Computed values

formula  symmetry  case  theory  remark  result  experimental value
Be12Pt  I4/mmm  uniaxial strain ε = +2.25% along [001]  LDA  -  average DOS within approximately ±0.4 eV of the Fermi level 0.137 states/eV per atom; E_strained − E_unstrained 4.318 meV/atom; tension-positive uniaxial stress 7.259 GPa  -
tellurium (Te)  Pm-3m  +2% (001) biaxial strain, out-of-plane dimension fixed  LDA  doubtful  E_strained − E_unstrained 10.15 meV/atom  -
rocksalt lithium hydride  -  uniaxial strain ε = +1.6% along [111]  PBEsol+D3(BJ)  -  lowest optical phonon frequency at Γ (imaginary shown as negative) 684.2 1/cm; ε∞ (isotropic average) 4.839; mean long-wavelength refractive index 2.200; signed birefringence (nε − nω) -0.001  unstrained LiH (Fm-3m): electronic permittivity 3.61, refractive index 1.9847 (at 589.2 nm, 298 K, prism refraction)
WMoCSi  P3m1  -1% biaxial strain parallel to (0001)  PBEsol  -  calculated energy gap 0.00 eV  -
ordered In0.5Ga0.5Se  -  two-dimensional crystal, in-plane εxx = εyy = +0.75%  PBEsol  doubtful  valence band maximum below the vacuum level 6.02 eV  -
KBa2Ta3O9  P-3m1  -  MACE-MPA-0 (machine-learned potential)  -  formation energy from the elements -2.96 eV/atom  -
ordered ZnS0.5Se0.5  R-3m  -  rev-vdW-DF2  -  average DOS within approximately ±0.2 eV of the Fermi level 0.211 states/eV per atom  -
demicheleite-(Br) (bismuth sulfobromide)  -  +2% biaxial strain parallel to (010)  HSE06@PBE  -  calculated energy gap 2.66 eV  unstrained BiSBr (Pnma): band gap 1.95 eV (experimental value quoted from Springer Materials)
ScGe2InTe5  P3m1  -  PBE  -  N(EF) 0.131 states/eV per atom  -
PdGe2  Cmce  -  LDA  -  volume per atom 16.9 Å³ per atom  -
MnCoSe  F-43m  -  LDA  -  formation energy from the elements -0.05 eV/atom  -
cubic SrTiO3  Pm-3m  -  rigid-ion Morse (force field)  without LO-TO splitting  top zone-centre optical mode 689 1/cm  highest zone-centre phonon 546 cm⁻¹ (cubic perovskite, earlier experimental reports)
Bi2TaSbO8  Immm  -  r2SCAN  -  lattice parameter a 6.529 angstrom; b-axis lattice constant 7.156 angstrom; lattice parameter c 7.316 angstrom; theoretical density 8.245 g cm⁻³; average nearest-neighbor distance ⟨dNN⟩ 2.036 angstrom  -
Ti3V2N5  R-3m  -  PET-OMAD-S (machine-learned potential)  without LO-TO splitting  top zone-centre optical mode 619 1/cm  -
LiCrAsBr  P3m1  in the unit cell of LiCrAsI  TPSS  -  largest atomic spin magnetic moment 3.139 Bohr magnetons  -
MoCSi  I4mm  +0.8% biaxial strain parallel to (001)  PET-OMat-S (machine-learned potential)  -  volume per atom 12.7 Å³ per atom  -